DFT results

At the PBE+D3(BJ) level, WMoSe2S2 (P-6m2, no. 187) shows a cell parameter a of 3.213 angstrom, a lattice parameter c of 12.40 angstrom, a mass density of 7.514 g/cm3 and a nearest-neighbor distance averaged over all atoms of 2.469 angstrom. According to r²SCAN, Sn2Si (Imma) (+1% uniaxial strain along [010]) has a cell parameter a of 4.331 angstrom, a b of 4.424 angstrom, a lattice parameter c of 18.65 angstrom, a mass density of 4.935 g/cm3, a nearest-neighbor distance averaged over all atoms of 2.639 angstrom and a minimum first-shell distance around Sn of 2.643 angstrom. According to GGA-PBEsol, Ga2AlAs3 (Imm2, no. 44) (-2% biaxial strain in the (001) plane) has a cell parameter a of 3.931 angstrom, a b of 11.79 angstrom, a lattice parameter c of 5.770 angstrom, a mass density of 4.860 g/cm3, a nearest-neighbor distance averaged over all atoms of 2.436 angstrom and a minimum first-shell distance around As of 2.435 angstrom. At the GGA-PBEsol level, Ni5CuAl6 (Cmmm, no. 65) shows a cell parameter a of 4.058 angstrom, a b of 12.18 angstrom, a lattice parameter c of 5.781 angstrom, a mass density of 6.033 g/cm3, a nearest-neighbor distance averaged over all atoms of 2.475 angstrom and a minimum first-shell distance around Cu of 2.505 angstrom. At the PBE+D3(BJ) level, AlBNP (P-6m2, no. 187) shows a cell parameter a of 3.161 angstrom, a lattice parameter c of 6.476 angstrom, a mass density of 2.453 g/cm3 and a nearest-neighbor distance averaged over all atoms of 1.825 angstrom. According to GGA-PBEsol, FeB-type titanium monosilicide (Pnma, no. 62) (at 5 GPa) has a cell parameter a of 6.372 angstrom, a b of 3.591 angstrom, a lattice parameter c of 4.919 angstrom, a mass density of 4.482 g/cm3, a nearest-neighbor distance averaged over all atoms of 2.445 angstrom and a minimum first-shell distance around Si of 2.370 angstrom. In the lab, TiSi (Pnma) shows a = 6.55, b = 3.64, c = 4.99 Å (published cell of synthetic TiSi, on the paper's own axes). In the lab, TiSi (orthorhombic, Pnma) at ambient pressure shows a density of 4.32 g/cm³ (theoretical density). At the GGA-PBEsol level, Ti5CN4 (R-3m, no. 166) (-1% biaxial strain in the (11-20) plane) shows a cell parameter a of 2.968 angstrom, a lattice parameter c of 36.25 angstrom, a mass density of 5.492 g/cm3, a nearest-neighbor distance averaged over all atoms of 2.086 angstrom, a minimum first-shell distance around C of 2.094 angstrom and a largest C–ligand distance in the first coordination shell of 2.108 angstrom. According to GGA-PBE, SnSi2O6 (C222, no. 21) (+1.5% biaxial strain in the (100) plane) has a cell parameter a of 5.171 angstrom, a b of 9.766 angstrom, a lattice parameter c of 6.001 angstrom, a mass density of 2.968 g/cm3, a nearest-neighbor distance averaged over all atoms of 1.664 angstrom and a minimum first-shell distance around O of 1.624 angstrom.